First-principles data

TaNi2 (space group I4/mmm) by PBE -> D(E) averaged from about 0.2 eV below to about 0.2 eV above EF 0.454 states/eV per atom, avg. Fermi velocity vF 4.054 10⁵ m/s
L12 Fe3Ga (space group Pm-3m), +1.5% uniaxial strain along [001] by PBEsol -> density ρ 8.404 g cm⁻³, mean nearest-neighbor separation 2.532 Å, d_min(Ga–first shell) 2.532 Å, distance from Ga to its farthest first-shell neighbor 2.559 Å, average lateral strain -0.633 %
clinopyroxene MgGeO3 (space group C2/c), +1.2% uniaxial strain along [001] by PBEsol -> mh* (harmonic average over directions) 2.027 m0, elastic strain energy 0.845 meV/atom, uniaxial tensile stress (negative in compression) 2.475 GPa
rhombohedral NbBiLi2O6 (space group R-3, No. 148) by LDA -> mh* (harmonic average over directions) 2.583 m0
trigonal ZnCd4MgS6 (space group P3m1, No. 156), -2.4% biaxial strain in the (10-10) plane by GLLB-SC -> calculated band gap 2.72 eV
trigonal In6SbAs5 (space group P3m1, No. 156), -2% uniaxial strain along [0001] by r²SCANh (remark: doubtful: the run may have ended in a false, metastable or unconverged electronic or spin state) -> calculated Eg (direct) 0.206 eV
monoclinic Cs4As3Cl3 (space group Cm, No. 8), +2% biaxial strain in the (001) plane by PBEsol -> elastic strain energy 0.852 meV/atom, direction-averaged in-plane stress σip (positive for tension) 0.201 GPa
cubic Cu2Ni (space group Fm-3m, No. 225) by r2SCAN (remark: doubtful: it includes the strain energy of another functional's geometry) -> enthalpy of formation 0.49 eV per atom
4H-silver, started as P63/mmc by EAM (force field) -> mean atomic volume 17.1 Å3/atom; vs experiment: volume = 18.04 Å³/atom (diffraction)
orthorhombic CrV2SrO7 (space group Pmmn, No. 59) by PBE+U -> mean atomic volume 14.4 Å3/atom
hexagonal Hf3P2S3 (space group P-62m, No. 189) by PBE (remark: doubtful: it includes the strain energy of another functional's geometry) -> enthalpy of formation -1.20 eV per atom
cubic rubidium hexafluorosilicate (space group Fm-3m, No. 225), +1% uniaxial strain along [111], other dimensions held by PBEsol -> mean nearest-neighbor separation 1.992 Å, d_min(Rb–first shell) 3.002 Å, distance from Rb to its farthest first-shell neighbor 3.023 Å
monoclinic VTiO4 (space group P2, No. 3) by PBE -> D(E) averaged from about 0.4 eV below to about 0.4 eV above EF 0.307 states/eV per atom, maximum atom-resolved spin moment 0.930 μ_B
gallium selenide, isolated sheet by PBE -> VBM depth below vacuum 5.80 eV
monoclinic Ti2SiTe6 (space group C2/m, No. 12), +2% biaxial strain in the (001) plane by LDA -> D(E) averaged from about 0.2 eV below to about 0.2 eV above EF 0.475 states/eV per atom
trigonal SrGeCO (space group P3m1, No. 156) by PBEsol -> calculated Eg (direct) 1.484 eV